DFT results

Hf6CuAg5 in Cmm2, no. 35 by N12 => V/N 18.6 Å3/atom
PoTeSe4 in P2/m by vdW-DF2 => G_VRH 10.88 GPa, Hill Young's modulus EH 28.31 GPa, Γ-point frequency of the computational cell's topmost phonon branch 180.2 1/cm, mixing energy relative to TeSe2 and PoSe2 in the R-3m structure 1.410 meV atom⁻¹, Poisson's ratio from the Hill-averaged bulk and shear moduli 0.300
SiS2 in P6_322, no. 182 by rev-vdW-DF2 => V/N 28.2 Å3/atom [measured: SiS2 (I-42d): volume = 21.34 Å³/atom (diffraction)]
Ag2AuTlTiS4 in P-42m, no. 111 by GGA-PBEsol (remark: without LO-TO splitting) => top zone-centre optical mode 394 1/cm
BeMn3S4 in Cm, no. 8 by PBEsol+DMFT => maximum dynamically screened moment of a d shell in the paramagnetic state 4.664 μ_B, max. d-shell μ_inst 4.699 μ_B
K2NaSb in F-43m, no. 216 by PBEsol on HSE06 bands + spin-orbit coupling => directionally averaged electron mobility at room temperature 312.9 cm2/V·s
Cs2Na3LiAsP in Pm, no. 6 by DFT-LDA => E_form -0.41 eV/atom
Rb3BiSe4 in I-43m, no. 217 by vdW-DF2 => V/N 39.0 Å3/atom
Sc5In3N8 in Pmmm, no. 47 by OFR2 => V/N 11.8 Å3/atom
Ti4IrAu in P4/mmm, no. 123 by r²SCAN => density of states N(E) averaged over approximately EF ± 0.2 eV 0.439 states/eV per atom
NiIr7 in Fm-3m, no. 225 by PET-OMat-S (machine-learned potential) => bulk elastic modulus 309 GPa
CaZn3O4 in R-3m, no. 166 by r²SCAN (remark: doubtful) => harmonic mean of the directional hole effective masses 0.928 m0
MgSn5 in P-62m, no. 189, +0.75% uniaxial strain along [0001] by optB88-vdW => density of states N(E) averaged over approximately EF ± 0.2 eV 0.535 states/eV per atom, E_strain 0.333 meV atom⁻¹, uniaxial normal stress (compression negative) 0.365 GPa
AgCuMgSiSe4 in I-4, no. 82 by GGA-PBEsol => average electron effective mass 0.11 m0
galena (PbS) in Fm-3m, no. 225, +1% biaxial strain in the (111) plane by r2SCAN0 => theoretical electronic band gap 1.54 eV [measured: unstrained PbS (cubic, Fm-3m): band gap = 0.41 eV (298 K)]
RuCu3 in P-6m2, no. 187 by GGA-PBEsol => V/N 12.1 Å3/atom